Simulation summary

When an O atom (bonded to 2 In and 2 Zn; to 1 In and 2 Zn without the defect; 3.78 Å from the defect) at interstitial H (charge -1; as a hydroxyl; nearest metals Ga at 2.5 Å, Zn at 2.7 Å, In at 2.8 Å, In at 3.1 Å and In at 3.1 Å) in amorphous InGaZnO4 with a low mass density of 4.75 g cm⁻³ is calculated with LAK on r²SCAN geometries (remark: such values missed their lab check; a learned potential made the glass; metals trap two of the electrons, and in HSE06 such forms are almost never as stable as charge +1; includes a lasting rearrangement of the glass), the C_Q(¹⁷O) is -1.12 MHz.
We ran rev-vdW-DF2 on hcp Hf [P63/mmc] and found that its mean atomic volume is 22 Å³ per atom. Measurements on it find a volume of 22.38 Å³/atom (diffraction).
We ran RPBE//r²SCAN+rVV10 on the reaction SiPh(OMe)3 → SiPh(OMe)2* + OMe* (SiPh(OMe)3 = trimethoxy(phenyl)silane) on pristine (100) surface of TiN (A = 1.16 nm² per cell) (remark: not checked against measurements) and found that its energy change of reaction from isolated reactants to adsorbed products is 0.89 eV.
When Ta-doped Σ9 (114)[1-10] symmetric tilt grain boundary in bcc Mo (solute coverage of one atom per 0.84 nm²) is calculated with r2SCAN (remark: only its sign was checked against measurements), the Rice-Wang ΔW_sep per solute, most favorable free-surface site on either side of the fracture (< 0 embrittling) is 0.45 eV and the segregation-induced change in ideal work of fracture per unit area, solute at its most stable site on either fracture surface is 0.09 J/m^2.
We ran RPBE-D3//r²SCAN+rVV10 on BCl3 on fluorinated m-HfO2(001) (7.6 bridging F/nm²) (adsorbed without dissociation, 0.95/nm²) (remark: not checked against measurements; partly dissociated, with a bond stretched by over 18%; one of several forms of this termination; the surface is metastable, as it has a lower form) and found that its adsorption energy (negative if bound) is -0.91 eV.
When substitutional lithium in Si (defect charge -1, spin moment 2 μ_B, concentration 1·10²⁰ cm⁻³, neglecting scattering by free electrons and holes) is calculated with r²SCAN + T-matrix and Boltzmann transport (remark: this method missed its lab check on dopants that give free carriers; leaves out scattering by the defect's spin or reorientation; rough, as its electronic state depends on the k-points; rough, as an atom is too loosely held to be harmonic), the suppression of the phonon thermal conductivity at 300 K is 73 % and the thermal resistivity increment ΔW (300 K) is 17 m K/kW.
We ran r2SCAN on a Ga atom (bonded to 5 O; to 6 O without the defect; 2.23 Å from the defect) at an O vacancy (charge +2; the missing O was bonded to 4 Ga; nearest metals Ga at 2.2 Å, Ga at 2.2 Å, Ga at 2.5 Å, Ga at 2.7 Å and Ga at 3.5 Å) in amorphous In-Ga oxide (In:Ga = 1:5) (remark: not checked against measurements; a learned potential made the glass; without the cell's charged background, about 0.2 eV higher per unit of positive charge; with the core hole its sign may differ) and found that its initial-state chemical shift of the Ga 1s binding energy from its mean in the defect-free film is -0.06 eV and its initial-state Ga 1s core-level binding energy shift relative to the same atom in the defect-free structure is 0.48 eV.
When InGaZnO4:Tl (R3m, 11.1% substitution on the Ga site, [Tl] = 1.4×10²¹ cm⁻³) (crystalline, Ga and Zn in distinct layers, ordered neutral dopants, lattice constants fixed at pristine r2SCAN values, SOC neglected) is calculated with r2SCAN (remark: not checked against measurements), the conduction band velocity normalized to the undoped band's at the level one electron per dopant would reach (corrected for the dopant array's band folding) is 0.93, the unfolded conduction band (CB) weight at the Fermi level for an electron density equal to the dopant density is 77 %, the Tl contribution to the conduction band at the energy reached by filling it with one electron per dopant is 17 % and the contribution of the replaced host atom to the conduction band before doping, at the Fermi level for one electron per dopant is 1.8 %.
We ran CCSD(T)//ωB97X-D3(BJ) on the gas-phase dissociative ionization e⁻ + AlMe3(C2H4) → AlMe2(C2H4)⁺ + CH3 + 2 e⁻ (remark: not checked against measurements) and found that its thermochemical onset at 0 K is 8.97 eV.
When a free pair of neutral aluminum and tin atoms (state: lowest found, ratio: interaction energy / unscreened nuclear repulsion energy) is calculated with scalar-relativistic r²SCAN (remark: not checked against measurements), the interatomic screening function at 1.2 Å separation is 0.00593, the interatomic screening function at 1.3 Å separation is 0.00433, the interatomic screening function at 1.4 Å separation is 0.00317, the interatomic screening function at 1.5 Å separation is 0.00228, the interatomic screening function at 1.6 Å separation is 0.00160 and the interatomic screening function at 1.8 Å separation is 0.000642.
We ran r²SCAN+rVV10 on a C atom (in C8H10O2Ru; bonded to O and Ru, and to Pt of the surface; one of 2 alike) of the adsorbed product of the step Ru(dmbd)(CO)3 → Ru(dmbd)(CO)2* + CO* (dmbd = 2,3-dimethylbutadiene) on adsorbate-free Pt (111) facet (θ = 0.94 nm⁻²) (remark: the program warned about the relaxation's electronic state; the product may have lower forms) and found that its bond distance R(C–O) is 1.17 Å, its bond distance R(C–Ru) is 2.00 Å, its C(adsorbate)-Pt(surface) bond distance is 2.01 Å and its vertical distance above the highest heavy atom of the adsorbate-free surface is 2.2 Å.
When gaseous RhBr(CO) (name: bromo(carbonyl)rhodium) is calculated with ωB97M-V//ωB97X-D3(BJ), the contribution of bromine 4p atomic orbitals to the molecular orbital that loses an electron on vertical ionization is 81 %, the contribution of rhodium 4d atomic orbitals to the molecular orbital that loses an electron on vertical ionization is 14 % and the r_rms of the orbital vacated on vertical ionisation is 1.8 Å.
We ran ωB97M-V//ωB97X-D3(BJ) on gaseous GeCl4(NMe3) (name: tetrachloro(trimethylamine)germanium) and found that its Cl 3p character of the excess-electron orbital in the fragmented anion is 49 %, its Ge 4s character of the excess-electron orbital in the fragmented anion is 32 %, its Ge 4p character of the excess-electron orbital in the fragmented anion is 8 %, its N 2p character of the excess-electron orbital in the fragmented anion is 4 % and its root-mean-square (RMS) radius of the attached electron's orbital in the fragmented anion is 2.4 Å.
We ran r2SCAN on gallium incorporated on the aluminum sublattice in α-Al2O3 (charge state q = 0) and found that its Ga off-centering distance d_off is 0.06 Å.
We ran r²SCAN+rVV10 on wurtzite AlN co-doped with Zn (8.33% of cation sites) and Si (8.33% of cation sites) ((0001) thin film under -2% biaxial strain, one quasirandom Al40Zn4Si4N48 supercell) and found that its V/N_cation is 20.16 Å³, its c/a ratio is 1.659, its mean internal coordinate u is 0.3752 and its average in-plane stress (positive = tensile, negative = compressive) is -10.3 GPa.
When an O atom (bonded to 3 In and 1 Ga; 2.98 Å from the defect) at an O vacancy holding one H (charge +1; as H on metal; the missing O was bonded to 1 In and 2 Ga; nearest metals Ga at 1.8 Å, In at 2.3 Å, Ga at 2.7 Å, In at 3.6 Å and In at 3.6 Å) in amorphous In-Ga-Zn-O (In:Ga:Zn = 4:1:1) is calculated with HSE06 on r²SCAN geometries (remark: such values missed their lab check; a learned potential made the glass), the C_Q(¹⁷O) is -1.42 MHz.